According to PBEsol, cubic DyAl₃ in Pm3̄m has a formation energy of -0.46 eV/atom. According to MACE-MPA-0 (machine-learned potential), the triclinic CaSbO₄ (100) surface in P1̄ (d_slab = 15.4 Å) has a surface energy of 1.07 J/m2. According to HSE06, a sulfur dopant on an oxygen site (next to 1 Cr) in orthorhombic CrIn₂SbO₈ in Cmmm (substituted fraction x = 1/16) has a net spin moment of the cell of 2 μB and a largest spin moment on one atom of 1.672 μB. According to PBEsol, a palladium dopant on a platinum site in tetragonal Sc₃Pt₂Au in P4/mmm (substituted fraction x = 1/8) has a substitution energy of 0.56 eV. At the HSE06 level, a neutral Zn vacancy in Co4ZnGa3 in P4/mmm (32-atom cell, from the pure elements) (remark: doubtful: it includes the strain energy of another functional's geometry) shows a formation energy of 2.82 eV. According to PBEsol+D3, the orthorhombic BaMg₂Au (001) surface in Cmcm (d_slab = 16.8 Å) has a density of states within about 0.2 eV of the Fermi level of 0.574 states/eV per atom. At the PBEsol level, orthorhombic FeCo₄Pd₃Pt₂ in Pmmm shows a mean distance from Pd to its 12 nearest neighbours of 2.636 Å. According to r2SCAN+rVV10, the rhombohedral Pb₃CdS₂Se₂ (101̄0) surface in R3̄m (d_slab = 6.0 Å) has an electron affinity of 4.40 eV. According to PBEsol, a neutral missing platinum atom (4-fold site) in triclinic SrPt₄ZnSb in P1̄ (calculated in a cell of 42 atoms) has a density of states within about 0.4 eV of the Fermi level of 0.315 states/eV per atom. At the HSE06 level, a germanium dopant on a bismuth site in tetragonal BiAlO₃ in P4mm (substituted fraction x = 1/8) shows a lattice constant a of 3.595 Å, a lattice constant c of 4.564 Å, a mean distance from the doped site to its 4 nearest neighbours of 1.911 Å and a change in volume per atom of 0.050 %. At the SevenNet-0 (machine-learned potential) level, tetragonal K₃OBr in P4/mbm shows a formation energy of -1.40 eV/atom. At the PBEsol level, a thin film exposing the (100) face of HfRhSi (thickness ~13 Å, Nb replacing the outermost Hf atoms) shows a net magnetic moment of 0.06 μB/atom. At the WC level, a germanium dopant on a tin site in orthorhombic strontium tin oxide in Imma (substituted fraction x = 1/6) shows a theoretical widest gap near the Fermi level of 1.512 eV and a theoretical gap between filled and empty levels of 1.512 eV. In the lab, undoped SrSnO3 (Pnma) shows a band gap of 4.1 eV. At the rev-vdW-DF2 level, orthorhombic TaNbCo₃Cu in Amm2 shows a density of states within about 0.4 eV of the Fermi level of 1.347 states/eV per atom. At the LDA level, SnPb2CdTe4 in P2/m shows a volume of 30.4 Å³/atom. According to N12, Re substituting for Cr in C15 NbCr2 in Fd-3m (1 in 16) has a substitution energy of -0.20 eV. At the PBEsol level, the rhombohedral Ga₃AlP₂Sb₂ (112̄0) surface in R3m (d_slab = 4.1 Å) shows an electron affinity of 3.75 eV. At the r2SCAN+D3(BJ)+SOC level, a neutral Rh-on-Mg antisite (next to 3 Cu) in Ba4Mg2RhCu in P-6m2 (32-atom cell) shows a density of states within about 0.4 eV of the Fermi level of 0.757 states/eV per atom. According to HSE12, a nanosheet of hexagonal bismuth selenide bromide in P6₃mc (2-layer) (remark: doubtful) has an electron affinity of 5.09 eV. At the r²SCAN level, a palladium dopant on a platinum site (next to 2 Ga, 8 Pt and 2 Y) in tetragonal YPt₆Ga in P4/mmm (substituted fraction x = 1/24) shows a substitution energy of 0.05 eV. At the HSE06 level, a titanium dopant on a niobium site in trigonal NbW₃Mo₂C₃ in P3m1 (substituted fraction x = 1/4) shows a density of states within about 0.4 eV of the Fermi level of 0.339 states/eV per atom. According to TASK, the (10-10) surface of ThNF in R-3m (6.9 Å film) has an ionization energy of 3.74 eV. According to BEEF-vdW, tetragonal Nb₁₀MoWSn₄ in I4̄2m has a density of states within about 0.4 eV of the Fermi level of 1.018 states/eV per atom. According to PET-OMAD-S (machine-learned potential), rhombohedral KLi₂AsBr₆ in R3̄ has a formation energy of -1.26 eV/atom.